Calculated properties

Task: estimate the r2SCAN result for BaAl₂NbO₆ (I4̄2m, tetragonal) (P = 4 GPa).
Answer: unit-cell edge length a 5.201 Å, c-axis length 7.660 Å, mass density 6.093 g/cc, average nearest-neighbor distance 2.006 Å, minimum first-shell distance around O 1.915 Å and maximum distance from O to its first-shell neighbors 2.087 Å

Task: estimate the r2SCAN result for Ag₉Pt (Pmmm, orthorhombic) (remark: doubtful: the k-mesh, or the interpolation on it, may be too coarse).
Answer: unit-cell edge length a 2.886 Å, unit-cell parameter b 4.121 Å and c-axis length 14.30 Å

Task: estimate the HSE06 result for MgZnHg₂Te₄ (I4̄2m, tetragonal) (+3% isotropic strain within the (001) plane).
Answer: unit-cell edge length a 6.644 Å, c-axis length 12.28 Å, mass density 6.133 g/cc, average nearest-neighbor distance 2.749 Å, minimum first-shell distance around Zn 2.691 Å and maximum distance from Zn to its first-shell neighbors 2.691 Å

In the lab, C16H24B2P2 (P-1) shows a = 6.761, b = 7.616, c = 9.075 Å (single crystal, 99 K, single-crystal X-ray diffraction, on the paper's own axes).
Q: What does r²SCAN+D3(BJ) give for C₁₆H₂₄B₂P₂ (P1̄, triclinic) (P = 1 GPa)?
A: The unit-cell edge length a is 6.528 Å, the unit-cell parameter b is 7.410 Å, the c-axis length is 8.675 Å, the mass density is 1.308 g/cc, the average nearest-neighbor distance is 1.154 Å and the minimum first-shell distance around P is 1.798 Å.

Experiment gives C10H10Cl4N2Pt (C2/m) b = 11.695 Å (single crystal, 173 K, single-crystal X-ray diffraction, on the paper's own axes).
Q: What does rVV10 give for C₁₀H₁₀Cl₄N₂Pt (C2/m, monoclinic)?
A: The unit-cell edge length a is 10.26 Å, the unit-cell parameter b is 11.64 Å, the c-axis length is 6.691 Å, the mass density is 2.624 g/cc, the average nearest-neighbor distance is 1.337 Å and the cell angle beta (conventional cell) is 128.4 degrees.

Q: What does r2SCAN give for TaSiC₂ (P3m1, trigonal) (-0.8% isotropic strain within the (0001) plane)?
A: The unit-cell edge length a is 3.197 Å, the c-axis length is 27.47 Å, the mass density is 7.960 g/cc, the average nearest-neighbor distance is 1.955 Å, the minimum first-shell distance around Ta is 2.030 Å and the maximum distance from Ta to its first-shell neighbors is 2.214 Å.

Q: What does r²SCAN+rVV10 give for Sn2ZrS3Te3 (P3m1)?
A: The unit-cell edge length a is 3.863 Å, the c-axis length is 19.15 Å, the mass density is 5.419 g/cc and the average nearest-neighbor distance is 2.738 Å.

Task: estimate the r2SCAN result for Ni4Cu3 (I4/mmm) (+1.5% biaxial strain in the (001) plane).
Answer: unit-cell edge length a 2.519 Å, c-axis length 24.24 Å, mass density 9.183 g/cc, average nearest-neighbor distance 2.457 Å, minimum first-shell distance around Cu 2.505 Å and maximum distance from Cu to its first-shell neighbors 2.527 Å

Q: What does PBEsol give for Pt₄NiCu₃ (P4/mmm, tetragonal)?
A: The unit-cell edge length a is 3.847 Å, the c-axis length is 7.120 Å, the mass density is 16.23 g/cc, the average nearest-neighbor distance is 2.614 Å, the minimum first-shell distance around Ni is 2.607 Å and the maximum distance from Ni to its first-shell neighbors is 2.720 Å.

Task: estimate the r2SCAN result for Ge₂HgS₂Te (P3̄m1, trigonal) (P = 4.5 GPa).
Answer: unit-cell edge length a 3.931 Å, c-axis length 9.415 Å, mass density 7.085 g/cc, average nearest-neighbor distance 2.707 Å, minimum first-shell distance around S 2.651 Å and maximum distance from S to its first-shell neighbors 2.758 Å

Task: estimate the PBEsol result for LaCuAl₄Ge₂ (R3̄m, rhombohedral).
Answer: unit-cell edge length a 4.152 Å, c-axis length 31.31 Å, mass density 4.855 g/cc and average nearest-neighbor distance 2.564 Å

Experimentally, unstrained LiNbO2 (hexagonal, P63/mmc) has a = 2.906, c = 10.447 Å (X-ray powder diffraction).
Task: estimate the HSE06 result for layered LiNbO₂ (uniaxial strain ε = -1.5% along [11̄00]).
Answer: unit-cell edge length a 2.860 Å, c-axis length 10.43 Å, mass density 5.870 g/cc, average nearest-neighbor distance 2.087 Å, minimum first-shell distance around Nb 2.106 Å and maximum distance from Nb to its first-shell neighbors 2.123 Å